DFT results

Compound & Symmetry & Case & Functional & Calculated band gap [eV] & experimental value \\
\hline
K2HfI6 & C2/m & - & r2SCAN+rVV10 & 2.50 & - \\
PbMg2Se3 & P-3m1 & - & DFT-HSE06 & 1.57 & - \\
LuYO3 & Cm & - & DD-r2SCANH with spin-orbit coupling & 6.55 & - \\
CaThF6 & Cmmm & - & DFT-r2SCAN & 7.07 & - \\
KNbCl6 & P-6c2 & - & r2SCAN+rVV10 & 2.58 & - \\
sodium scandium tetrafluoride (NaScF4) & I4_1/a & - & DFT-HSE06 & 8.68 & - \\
Cs2SrCaBr6 & P2_1/c & - & DFT-HSE06 & 5.85 & - \\
KNaTiO3 & C2/c & - & DFT-HSE06 & 5.49 & - \\
MgHfS2 & P6_3/mmc & - & DFT-HSE06 & 0.44 & - \\
CeIrCuGe2 & P4/nmm & - & DFT-PBE & 0.00 & - \\
TlPdF3 & P6_3/mmc & - & DFT-r2SCAN & 2.04 & - \\
BiGaO3 & R3c & - & DFT-HSE06 & 4.29 & - \\
LiYS2 & R-3m & - & DFT-r2SCAN & 2.37 & - \\
CaTi2O4 & Cmcm & - & DFT-HSE06 & 0.00 & - \\
KF3 & Im-3 & spin-restricted & DFT-PBE & 0.00 & - \\
vanadium dioxide (VO2) & P2_1/c & - & r2SCANh & 1.42 & band gap 0.6 eV (298 K) \\
Be2Si & Fm-3m & - & HSEsol & 0.00 & - \\
trigonal Bi2Ge2Te5 & - & - & HSE06 with spin-orbit coupling & 0.23 & - \\
rock-salt strontium selenide & - & - & DFT-HSE06 & 3.10 & optical gap 3.73 eV (NaCl type, 300 K, absorption edge) \\
Ag2Be3Te4 & P-4m2 & - & DFT-r2SCAN & 1.34 & - \\
Ba2YInO5 & Ima2 & - & DFT-HSE06 & 3.37 & - \\
KFe2Mo2O10H3 & C2/m & - & r2SCAN+U & 2.20 & - \\
KUVO6 & Cmme & - & r2SCANh & 3.80 & - \\
Mg3Cd5B4 & P-6m2 & - & DFT-r2SCAN & 0.00 & - \\
V4BeSiSb2 & I4/mcm & spin-restricted & DFT-r2SCAN & 0.00 & - \\
Cs2Nb3Tc3Te6 & P-6 & - & r2SCAN+rVV10 & 0.65 & - \\
potassium plumbate (K2PbO3) & Cmc2_1 & - & an optimally tuned hybrid with spin-orbit coupling & 3.54 & - \\
W3Mo2Cl15 & C2/m & - & r2SCAN+U+rVV10 & 3.27 & - \\
FrTlLu2Se4 & P-6m2 & - & HSEsol & 2.01 & - \\
tetragonal bismuth chloride oxide & P4/nmm & - & DFT-HSE06 & 3.60 & band gap 3.46 eV (at an unstated temperature) \\
LuBi3O4Se2 & Amm2 & - & HSE06+D3 & 2.25 & - \\
YCrO4 & I41/a & - & r2SCAN+U & 0.51 & - \\